First-principles data

A V_Mg[0] center (site 2 of 2) in Mg₂CdSn₃O₆ (space group No. 8) (48-atom host supercell) was studied in HSE06+D3(BJ), where its calculated largest energy gap near the Fermi level equals 2.249 eV and its calculated HOMO-LUMO gap equals 0.000 eV.
Within HSEsol, the LaTaO₄(101) surface (space group No. 88) (slab thickness = 9.7 Å) is found to have a calculated smallest direct gap of 5.448 eV.
The (100) surface of ThCo2P2 (space group P4/nmm) (6.0 Å film) was studied in PBEsol, where its mean nearest-neighbour (NN) spacing equals 2.337 Å, its height difference between the highest and lowest nuclei in the film equals 4.327 Å and its minimum atomic pair distance r_min equals 2.158 Å.
Within HSE06, a V_Pt[0] center (next to 4 Mg and 8 Pt) in MgPt₆Bi (space group No. 123) (supercell size: 32 atoms, reference: pure elements) (remark: doubtful: it includes the strain energy of another functional's geometry) is found to have a formation enthalpy of 1.9 eV.
Within PBEsol, a Li_Ir center in IrAl₃ (space group No. 194) (with 25% lithium) is found to have a density of states within about 0.4 eV of the Fermi energy of 0.306 states/eV per atom.
Within LAK, an Arᵢ[0] center in RbMgBiCl₆ (space group No. 149) (supercell size: 27 atoms, reference: pure elements) (remark: doubtful: it includes the strain energy of another functional's geometry) is found to have a formation enthalpy of 0.3 eV.
The (100) surface of CuIn2PSe2 (space group I-4m2) (6.2 Å film) was studied in r2SCAN, where its surface energy per unit area equals 0.6 J m-2.
Within PBEsol, the (0001) surface of Mg6Ir2Rh (space group P-3m1) (8.4 Å film) is found to have an electron work function of 3.3 eV.
The (001) surface of CoNi2 (space group Immm) (7.3 Å film) was studied in r2SCAN, where its electron work function equals 4.4 eV.
A V_Pb[0] center in a sheet of PbZnTe₂ (36-atom host supercell) was studied in r2SCAN+rVV10, where its total spin magnetic moment of the cell equals 1.993 μB and its largest on-site spin moment equals 0.369 μB.
As substituting for Mg in orthorhombic MgGeN2 (space group Pna21) (12.5% As) was studied in r2SCAN, where its calculated largest energy gap near the Fermi level equals 0.883 eV and its calculated HOMO-LUMO gap equals 0.883 eV. When MgGeN2 (Pna21) is measured, the band gap is 4.28 eV (film, optical transmittance).
Within HSEsol, the Cs₂PbCl₂At₂(100) surface (space group No. 139) (slab thickness = 8.5 Å) is found to have a calculated VBM–CBM gap of 2.9 eV.